Crystal	Symmetry	Case	Functional	Volume per atom [Å^3/atom]	lab value
LiSe	P-1, no. 2	-	BEEF-vdW	21.5	-
CdS3TeZn3	P3m1, no. 156	-	DFT (r2SCAN)	23.2	-
HI	Cmc21, no. 36	1 GPa	r2SCAN+D4	25.5	HI (C2/c) at ambient pressure: volume = 28.91 Å³/atom (diffraction)
rhombohedral perovskite AlBiO3	-	-	PET-MAD-S 1.6 (machine-learned potential)	11.1	-
Ba3OS4Ti	R3m, no. 160	-	hybrid DFT (HSE06)	29.6	-
AlGa3N3P	Cm	-	DFT (r2SCAN)	13.2	-
Li2GeSSe2	Cmc21	-	PBE0-1/3	22.5	-
ZrS	P4/nmm	-	DFT (LDA)	17.0	volume = 19.88 Å³/atom (diffraction)
BCo2SiY	I4mm, no. 107	-	r2SCAN+rVV10	12.7	-
BiCdI6Rb	P312, no. 149	4.5 GPa	PET-MAD-S 1.6 (machine-learned potential)	38.0	-
LiLuNiSn	F-43m	-2% biaxial strain in the (001) plane	DFT (LDA)	15.2	-
Mn2NbV	Fm-3m, no. 225	-	r2SCAN+rVV10	12.9	-
C4CaSe4	I41/amd, no. 141	-	r2SCAN+D3(BJ)	26.7	-
Al3GaNb2	R-3m, no. 166	-	DFT (LDA)	15.1	-
O3ScY	Imma, no. 74	-	optB88-vdW	12.7	-
β-Ga2O3	C2/m, no. 12	under uniaxial strain of -1% in the [010] direction	DFT (r2SCAN)	10.5	unstrained Ga2O3 (C2/m): volume = 10.44 Å³/atom (273 K, diffraction)